crystal, space group, case, experimental value, method, remark, volume per atom [Å³ per atom]
Ta2Ti2GeSi, "P4mm, No. 99", -, -, MACE-MPA-0 (machine-learned potential), -, 16
CdHg3Se2Te2, "Cmm2, No. 35", -, -, PET-OMat-S (machine-learned potential), -, 34
KRb3AuICl2, "Pm, No. 6", -, -, CAM-B3LYP, -, 41
Al2AsSb, "P3m1, No. 156", -, -, TM, -, 26
Rh2ZnGa, "P4/mmm, No. 123", -, -, r2SCAN meta-GGA, -, 13
BeZnGe2As4, "I-4, No. 82", +1% uniaxial strain along [110], -, HSE06 hybrid DFT, -, 21
VNO2F6, "Cmmm, No. 65", -, -, r2SCAN+D3(BJ), doubtful, 12
AgCuMgSiSe4, "I-4, No. 82", -, -, PET-OMat-S (machine-learned potential), -, 24
Pd5PtAg2, "Immm, No. 71", -, -, r2SCAN meta-GGA, -, 15
SiO2, "C2, No. 5", +1.5% uniaxial strain along [100], "unstrained SiO2 (P3221): volume 12.58 Å³/atom (298 K, diffraction)", r2SCAN meta-GGA, -, 17
CaZnGe, F-43m, -, -, WC, -, 21
Cu2HgSnSTe3, "Cm, No. 8", -, -, PET-OMat-S (machine-learned potential), -, 29
TaZn5, "P-62m, No. 189", -, -, N12, -, 15
BaBi2O4, "C2/m, No. 12", -, -, rVV10, -, 20
Ti2MnFePt4, "Cmmm, No. 65", -, -, PET-OMat-S (machine-learned potential), -, 15
AlInGa2N3As, "Cm, No. 8", -, -, r2SCAN meta-GGA, -, 14